DFT-PBEsol run on InSbF6 (C2/m), -3% uniaxial strain along [100] (remark: doubtful) finished: mean electron effective mass = 0.59 m_e
DFT-PBEsol run on K₃Ag₃SbAs (R3m, rhombohedral), external pressure of 4.5 GPa finished: volume = 24.9 Å³/atom
BEEF-vdW run on CdSiBr₆ (R3̄, rhombohedral) finished: mean electron effective mass = 0.35 m_e
LDA (VWN) run on CuFeO₂ (P6₃/mmc, hexagonal), parallel (FM) spin order finished: largest spin moment on one atom = 0.990 μB; vs experiment: CuFeO2 (R-3m): ordered moment 4.4 μB (for Fe, by neutron diffraction)
DFT (LDA) run on CdB₂O₄ (I4/m, tetragonal), uniaxial ε_[001] = -3.6%, ε⊥ = 0 finished: hole mass (harmonic mean over directions) = 1.422 m_e, energy relative to the unstrained cell = 17.21 meV/atom, uniaxial stress, positive in tension = -16.41 GPa
LDA (VWN) run on Mn₂PtNi₉ (P4/mmm, tetragonal) finished: calculated band gap = 0.00 eV
DFT-PBEsol run on SnZrO₃ (P4mm, tetragonal), -1% uniaxial deformation along [110] finished: calculated smallest direct gap = 2.038 eV
DFT-PBEsol run on Mg₂PN₃ (Cmc2₁, orthorhombic), (100) biaxial strain, ε = -2.4% finished: volume = 10.5 Å³/atom; vs experiment: unstrained Mg2PN3 (Cmc21): volume 10.87 Å³/atom (diffraction)
r²SCANh run on rhombohedral Lu6MoO12 (R-3) finished: calculated band gap = 3.30 eV
DSH run on C₈H₄As₂ (P2₁/c, monoclinic), external pressure of 2 GPa finished: calculated band gap = 2.15 eV
DFT-PBEsol run on Nb₃B₂ (P4/mbm, tetragonal), (001) biaxial strain, ε = +2.4% finished: calculated band gap = 0.00 eV; vs experiment: unstrained Nb3B2 (P4/mbm): band gap 0 eV (metallic, no gap)
rSCAN run on Sn2SSe3, sheet (remark: doubtful) finished: electron affinity = 5.40 eV
DFT-HSE06 run on beta-Li₃TaO₄ (C2/c, monoclinic) finished: calculated band gap = 6.15 eV; vs experiment: smallest direct gap 4.85 eV (diffuse reflectance)
DFT-r2SCAN run on TiTaFeCo (F4̄3m, cubic) finished: lowest optical phonon at the zone centre (negative if imaginary) = 195.5 cm⁻¹
DFT-HSE06 run on Au₃AgIn₃Sb₂ (C222₁, orthorhombic) finished: density of states within about 0.4 eV of the Fermi level = 0.300 states/eV per atom
HSEsol run on Ag₄InSnSb₂ (P4̄m2, tetragonal) finished: calculated band gap = 0.00 eV
MS2 run on MnFePdNi (Pmmm, orthorhombic) finished: net magnetic moment = 0.00 μB/atom
HISS run on Ru6Cu2IrCo6 (Cm) (remark: not the ground state) finished: calculated band gap = 0.00 eV
PET-OMat-S (machine-learned potential) run on CdSnCl₆ (R3̄, rhombohedral) finished: elastic constant C44 = 14.15 GPa, Poisson's ratio (Hill average) = 0.249, longitudinal speed of sound in a polycrystal = 3.132 km/s, transverse speed of sound in a polycrystal = 1.810 km/s, elastic Debye temperature = 200.7 K
PET-OMat-S (machine-learned potential) run on AuCu₄Ag₂In₂ (C2/m, monoclinic) finished: formation energy = 0.01 eV/atom
DFT-r2SCAN run on NaAcFeH₆ (P3m1, trigonal) finished: mean electron effective mass = 0.99 m_e
MACE-MPA-0 (machine-learned potential) run on KScHfTiO6 (F-43m) finished: formation energy = -2.89 eV/atom
DFT-HSE06 run on Ag₅Si₃ (C2/m, monoclinic) finished: calculated band gap = 0.00 eV
SevenNet-l3i5 (machine-learned potential) run on YGeTaO6 (P312), -1% biaxial strain in the (0001) plane finished: volume = 12.4 Å³/atom
SevenNet-0 (machine-learned potential) run on La₄FeCuCo₂Ge₈ (Cm, monoclinic), external pressure of 5 GPa finished: volume = 18.8 Å³/atom
r²SCAN50 run on C18H10Cl2O2S2 (P-1), at 1 GPa finished: calculated band gap = 4.29 eV; vs experiment: C18H10Cl2O2S2 (P-1) at ambient pressure: optical gap 2.08 eV (295 K, optical spectroscopy)
optB86b-vdW run on C9H5F3MoO3 (P1), at 2 GPa finished: calculated smallest direct gap = 3.043 eV
PET-OMat-S (machine-learned potential) run on Ti₄NiGaN₂ (P6̄m2, hexagonal) finished: lowest optical phonon at the zone centre (negative if imaginary) = 82.32 cm⁻¹
RPA@r²SCAN run on AuPbBi (F4̄3m, cubic) finished: formation energy = 0.00 eV/atom
vdW-DF-cx run on MnCo₂PtNi₄ (P4/mmm, tetragonal) finished: density of states within about 0.2 eV of the Fermi level = 1.431 states/eV per atom, spin polarisation near the Fermi level = -33.02 %, largest spin moment on one atom = 2.854 μB
OFR2 run on W2Co3PtNi2 (Pmm2) (remark: doubtful: it includes the strain energy of another functional's geometry) finished: formation energy = -0.01 eV/atom
r²SCAN+D3(BJ) run on TaSn₂S₃Se₃ (P3m1, trigonal), lattice fixed to that of TaPt₂S₃Se₃ finished: mean distance to the nearest neighbour = 2.550 Å, mean distance from the Sn site to its 6 nearest neighbours = 2.578 Å